Computed values

* DyV$_2$O$_6$ (space group P$\bar{3}$1m): HSE06 hybrid DFT density of electronic states g(E) within roughly 0.2 eV on either side of the Fermi level 0.389 states/eV per atom, electron spin polarization in an energy window around E$_F$ -100 %, highest spin magnetic moment among all atomic sites 4.954 Bohr magnetons
* tungstenite (WS$_2$) (space group P6$_3$/mmc), (0001) in-plane biaxial strain of +2%: rev-vdW-DF2 computed bandgap energy 0.84 eV; vs experimental value: unstrained WS2 (P63/mmc): band gap 1.49 eV (scanning tunnelling spectroscopy)
* CaCu$_2$Se$_2$ (space group P$\bar{3}$m1): GGA-PBEsol wavenumber of the lowest-lying optical phonon at the Brillouin zone centre (negative if imaginary) 50.59 cm⁻¹
* RbLiCdS$_2$ (space group I$\bar{4}$m2): HSE06 hybrid DFT computed direct gap E$_g$,dir 3.041 eV
* BaCuAs (space group P-6m2): DFT-LDA enthalpy of formation -0.77 eV atom⁻¹
* CaPtAl3 (space group I4mm): HSE06 hybrid DFT elastic constant C$_{33}$ 141.1 GPa, elastic constant C$_{44}$ 39.06 GPa, ν$_{VRH}$ 0.307, aggregate compressional wave velocity V$_P$ 4.996 km/s, isotropic aggregate V$_S$ 2.638 km/s, Debye temperature from elastic constants 325.1 K
* RuNiCuAl$_2$ (space group I4mm), ε = +2.4% along [110], all other strain components zero: r2SCAN meta-GGA nearest-neighbor distance averaged over all atoms 2.513 Å, shortest Ni–X distance (X in the first shell) 2.493 Å, first-shell Ni bond distance (max.) 2.995 Å
* Cr$_2$FeAl (space group Pmmm), +2.4% biaxial strain in (001), no Poisson relaxation: r2SCAN meta-GGA (remark: without LO-TO splitting) top zone-centre optical mode 363 cm⁻¹
* NaKPdC$_2$ (space group P3m1): GGA-PBEsol volume per atom 21.2 Å³ per atom
* GeSi$_2$ (space group I$\bar{4}$m2), uniaxial strain ε = -2.4% along [001]: Tersoff (force field) volume per atom 20.7 Å³ per atom
* Co$_2$InGe$_2$ (space group P$\bar{3}$m1): r2SCAN meta-GGA volume per atom 15.1 Å³ per atom
* Ga7AlN4P4 (space group P3m1): GGA-PBEsol elastic constant C$_{44}$ 53.11 GPa, ν$_{VRH}$ 0.280, empirical Vickers hardness estimate 8.888 GPa, aggregate compressional wave velocity V$_P$ 6.402 km/s, isotropic aggregate V$_S$ 3.541 km/s, Debye temperature from elastic constants 472.4 K